When monoclinic ordered Ga0.75Al0.25As in Cc, #9 is calculated with PET-OMat-S (machine-learned potential), the enthalpy of formation is -0.36 eV/atom.

When trigonal Sb4AlGaN3P3 in P3m1, #156 (in the In4AlGaN3P3 lattice) is calculated with PW91, the density of electronic states g(E) within roughly 0.4 eV on either side of the Fermi level is 0.294 states/eV per atom.

When CrPS4 in C2/m (spins ferromagnetic) is calculated with optB88-vdW, the net spin moment is 0.50 μB per atom.

When pyrochlore lead pyrotantalate (pressurized to 12 GPa) is calculated with AM05, the hole effective mass (harmonic mean over directions) is 1.673 m₀.

We ran RPBE on β-quartz germanium oxide and found that its volume is 17.4 A^3/atom. As measured, GeO2 (P42/mnm) has a volume of 9.26 Å³/atom (diffraction).

When MoGeSi in I4mm (-1% biaxial strain in the (001) plane) is calculated with PET-MAD-S 1.6 (machine-learned potential), the volume is 13.9 A^3/atom.

When CdHg5S3Te3 in P3m1 is calculated with DFT-LDA, the enthalpy of formation is -0.18 eV/atom.

When monoclinic Cd3Ga2SnO8 in Cm, #8 (biaxially strained by -1% in the (100) plane) is calculated with MACE-MPA-0 (machine-learned potential), the strain energy E_s is 1.610 meV/atom and the avg. in-plane stress (+ = tension) is -1.965 GPa.

We ran DFT-LDA on orthorhombic titanium monosilicide (TiSi) in Cmmm, #65 (biaxially strained by +1.5% in the (001) plane) (remark: without LO-TO splitting) and found that its highest optical phonon frequency at Γ is 370 1/cm.

When trigonal Ag2CoAl in P3m1, #156 (pressurized to 2.5 GPa) is calculated with BLYP, the net spin moment is 0.25 μB per atom.

When monoclinic In4Sb3I3 in P2/m, #10 (under biaxial strain of -2.25% in the (001) plane, other dimensions fixed) is calculated with WC, the density of states at the Fermi level is 0.335 states/eV per atom, the strain energy E_s is 5.963 meV/atom and the avg. in-plane stress (+ = tension) is -1.446 GPa.

When tetragonal SrLaFe2O6 in P4/mmm, #123 is calculated with MACE-MPA-0 (machine-learned potential), the bulk modulus B_0 is 157 GPa.

When monoclinic MoV3O8 in C2/m, #12 is calculated with DFT-LDA, the density of electronic states g(E) within roughly 0.4 eV on either side of the Fermi level is 0.660 states/eV per atom and the largest on-site spin moment is 0.004 Bohr magnetons.

We ran GGA-PBE on cubic ordered Al0.125In0.125Ga0.75Sb in F-43m, #216 (biaxially strained by +1% in the (110) plane) and found that its calculated E_g is 0.00 eV.

We ran GW (G0W0 from PBE) on tetragonal hafnium germanate (HfGeO4) in P-4m2, #115 and found that its calculated E_g is 2.34 eV.

When rhombohedral ordered Ga0.5Al0.5P in R3m, #160 (biaxially strained by +3% in the (0001) plane) is calculated with GFN1-xTB (tight binding), the volume is 22.9 A^3/atom.

When AgCu5Sn2 in Pm (+2% biaxial strain in the (010) plane, other dimensions held) is calculated with optB88-vdW (remark: doubtful), the density of electronic states g(E) within roughly 0.2 eV on either side of the Fermi level is 0.285 states/eV per atom.

We ran PBE+D3(BJ) on hexagonal WMo2ReSe8 in P-6m2, #187 (biaxially strained by -1% in the (0001) plane) and found that its strain perpendicular to the (0001) plane is 0.566 %.

When α-quartz silicon(IV) oxide in P3_121, #152 is calculated with r2SCAN meta-GGA, the volume is 12.6 A^3/atom. Experimentally, SiO2 (P3121) has a volume of 12.57 Å³/atom (diffraction).

We ran DFT-LDA on a 2D form of ordered WTe1.5S0.5 (remark: doubtful) and found that its valence band maximum below the vacuum level is 5.45 eV.

When ScCdSi in P-6m2 is calculated with DFT-LDA, the enthalpy of formation is -0.38 eV/atom.

When NbSi4C5 in I-4m2 is calculated with PET-OMat-S (machine-learned potential), the enthalpy of formation is -0.07 eV/atom.

When orthorhombic ordered Ta0.2Nb0.8N in Amm2, #38 is calculated with r2SCAN meta-GGA, the enthalpy of formation is -1.38 eV/atom.

We ran GGA-PBE on rhombohedral ordered Mg0.5Zn0.5O in R-3m, #166 (biaxially strained by +1% in the (0001) plane) and found that its electron effective mass m* is 0.26 m₀.

When monoclinic PtHgO2 in P2_1/c, #14 (+2% strain along the [010] axis, no transverse cell relaxation) is calculated with GGA-PBE, the calculated minimum vertical band gap is 0.918 eV.

When α-trisilicon tetranitride (+1.6% strain along the [0001] axis, no transverse cell relaxation) is calculated with GGA-PBEsol, the hole effective mass (harmonic mean over directions) is 1.458 m₀, the strain energy E_s is 3.523 meV/atom and the σ_uniaxial (tensile > 0) is 6.834 GPa.

When MgScGaO4 in R3m (+1% uniaxial strain along [0001]) is calculated with MACE-MPA-0+D3(BJ) (machine-learned potential), the strain energy E_s is 0.627 meV/atom and the σ_uniaxial (tensile > 0) is 1.774 GPa.

When CsCl-type rubidium iodide (biaxially strained by +1% in the (001) plane) is calculated with GGA-PBEsol, the calculated minimum vertical band gap is 3.579 eV. In experiments on unstrained RbI (Fm-3m), the optical gap is 5.7 eV (lowest absorption peak).

We ran GGA-PBEsol on tetragonal Mn2Cu3 in I4/mmm, #139 (+0.5% [100] uniaxial strain) and found that its density of electronic states g(E) within roughly 0.2 eV on either side of the Fermi level is 0.629 states/eV per atom, its electron spin polarization in an energy window around E_F is -42.12 %, its largest on-site spin moment is 3.452 Bohr magnetons, its strain energy E_s is 0.005 meV/atom and its σ_uniaxial (tensile > 0) is -0.015 GPa.

We ran revPBE+D3(BJ) on orthorhombic ordered Cs0.5Na0.5Cl in Cmcm, #63 and found that its volume is 32.1 A^3/atom.

We ran r2SCAN meta-GGA on monoclinic ordered NbAs0.5P0.5 in Cc, #9 and found that its volume is 16.7 A^3/atom.

When cubic ordered Rb0.5K0.5Au in Fm-3m, #225 (pressurized to 4 GPa) is calculated with GGA-PBE (remark: without LO-TO splitting), the highest optical phonon frequency at Γ is 128 1/cm.